Simulation summary

Q: What does optB86b-vdW give for K2Hg(CN)4 (Fd-3m)?
A: The c33 is 21.9 GPa, the c44 is 1.6 GPa and the c66 is 1.6 GPa.

Q: What does r²SCAN+D4 give for A15 Mo3Si (Pm-3n)?
A: The c33 is 509 GPa, the c44 is 123 GPa and the c66 is 123 GPa.
Experiment gives Mo3Si (Pm-3n) a C44 of 130 GPa (single crystal, nanoindentation).

Task: estimate the revPBE result for fcc Ca.
Answer: c33 21.3 GPa, c44 13.9 GPa and c66 13.9 GPa
As measured, it has a C44 of 14 GPa (single crystal).

Task: estimate the revPBE result for CuSe3Br (Pmna) (remark: it relaxed far from the starting structure).
Answer: c33 24.6 GPa, c44 8.5 GPa and c66 2.6 GPa

Task: estimate the LAK result for mullite-type PbAlO(BO3).
Answer: c33 161 GPa, c44 91.6 GPa and c66 58.6 GPa

Q: What does HSE06 give for alpha-BeH2 (Ibam)?
A: The c33 is 93.4 GPa, the c44 is 32.7 GPa and the c66 is 24.3 GPa.

Q: What does RPBE give for CuMnO2 (C2/m)?
A: The c33 is 285 GPa, the c44 is 29.0 GPa and the c66 is 34.0 GPa.

Q: What does PBE0 give for DyVO4 (I41/amd)?
A: The c33 is 334 GPa, the c44 is 50.6 GPa and the c66 is 19.1 GPa.
Experiment gives DyVO4 (I41/amd) a C66 of 15 GPa (tetragonal I4_1/amd, 298 K, Brillouin scattering).

Task: estimate the optB88-vdW result for NaCl-type KI.
Answer: c33 35.2 GPa, c44 3.6 GPa and c66 3.6 GPa
Experimentally, it has a C44 of 3.64 GPa (cubic, single crystal, 300 K).

Task: estimate the r²SCAN+D3 result for Co3Al2Si3O12 garnet (remark: D3 may have made this false).
Answer: c33 327 GPa, c44 95.5 GPa and c66 95.5 GPa

Task: estimate the PBE0 result for EuIG (Eu3Fe5O12).
Answer: c33 268 GPa, c44 75.5 GPa and c66 75.5 GPa
When it is measured, the C44 is 76.2 GPa (ultrasonic velocities).

Q: What does rVV10 give for zircon-type HoVO4?
A: The c33 is 302 GPa, the c44 is 45.6 GPa and the c66 is 17.9 GPa.
In experiments on HoVO4 (I41/amd), the C33 is 310.5 GPa, the C44 is 48.5 GPa and the C66 is 16.1 GPa.

Q: What does r²SCAN+rVV10 give for A-La2O3?
A: The c33 is 134 GPa, the c44 is 67.8 GPa and the c66 is 43.7 GPa.

Q: What does HSE06+D3 give for triclinic CuWO4?
A: The c33 is 209 GPa, the c44 is 83.7 GPa and the c66 is 80.4 GPa.

Task: estimate the HSE06 result for villiaumite (NaF).
Answer: c33 102 GPa, c44 28.8 GPa and c66 28.8 GPa
When NaF (Fm-3m) is measured, the C44 is 28.22 GPa (NaCl type, single crystal, 300 K, adiabatic).

Task: estimate the SCAN result for rock-salt LaS (Fm-3m).
Answer: c33 202 GPa, c44 24.9 GPa and c66 24.9 GPa

Task: estimate the HSE06+D3 result for orthorhombic OsB2 (Pmmn).
Answer: c33 880 GPa, c44 244 GPa and c66 226 GPa

Q: What does r²SCANh give for spinel Co3O4?
A: The c33 is 318 GPa, the c44 is 118 GPa and the c66 is 118 GPa.

Q: What does rVV10 give for RhAs3 (Im-3)?
A: The c33 is 204 GPa, the c44 is 64.2 GPa and the c66 is 64.2 GPa.

Task: estimate the LAK result for alpha-BiB3O6.
Answer: c33 132 GPa, c44 16.6 GPa and c66 74.2 GPa

Q: What does PBE+D3 give for famatinite-type Cu3SbSe4?
A: The c33 is 82.1 GPa, the c44 is 28.7 GPa and the c66 is 26.0 GPa.

Task: estimate the MS2 result for pyrope (Mg3Al2Si3O12).
Answer: c33 298 GPa, c44 90.3 GPa and c66 90.3 GPa
When it is measured, the C44 is 91.6 GPa (garnet, Brillouin scattering).

Q: What does MS2 give for PbHfO3 (Pbam)?
A: The c33 is 265 GPa, the c44 is 73.8 GPa and the c66 is 87.3 GPa.

Task: estimate the r²SCAN0 result for LiIn (Fd-3m).
Answer: c33 65.3 GPa, c44 54.7 GPa and c66 54.7 GPa
When it is measured, the C44 is 26.36 GPa (single crystal, 293 K, ultrasonic).